Calculated properties

Task: estimate the PBE result for In2SbBi [R3m].
Answer: average volume per atom 38.4 Å³/atom

Task: estimate the PBE result for SnSiO4 [P21].
Answer: average volume per atom 18.7 Å³/atom

Task: estimate the SevenNet-0+D3(BJ) (machine-learned potential) result for monoclinic Sb2S3 [C2/m, monoclinic].
Answer: average volume per atom 23.1 Å³/atom
In experiments on Sb2S3 (Pnma), the volume is 24.36 Å³/atom (diffraction).

Task: estimate the PET-OMat-S (machine-learned potential) result for trigonal Sn2GeSeTe2 [P3m1, trigonal].
Answer: average volume per atom 30.0 Å³/atom

Task: estimate the PBE result for hexagonal SiC [P6_3/mmc, hexagonal].
Answer: average volume per atom 8.5 Å³/atom
In experiments on SiC (R3m), the volume is 10.34 Å³/atom (diffraction).

Q: What does PBEsol give for tetragonal HfTaC2 [P-4m2, tetragonal]?
A: The average volume per atom is 14.6 Å³/atom.

Q: What does LDA give for rhombohedral InGaSbBi [R3m, rhombohedral]?
A: The average volume per atom is 32.6 Å³/atom.

Q: What does PET-OMat-S (machine-learned potential) give for cubic MnCo [Pm-3m, cubic]?
A: The average volume per atom is 11.6 Å³/atom.

Task: estimate the PBE result for orthorhombic Ga2Al2PN3 [Fmm2, orthorhombic].
Answer: average volume per atom 13.2 Å³/atom

Task: estimate the rev-vdW-DF2 result for monoclinic TaSnSe4 [P2/m, monoclinic].
Answer: average volume per atom 25.0 Å³/atom

Task: estimate the PBEsol result for collapsed tetragonal CaFe2As2.
Answer: average volume per atom 15.8 Å³/atom

Q: What does PBE give for orthorhombic CdZnTeSe [Pmm2, orthorhombic]?
A: The average volume per atom is 29.6 Å³/atom.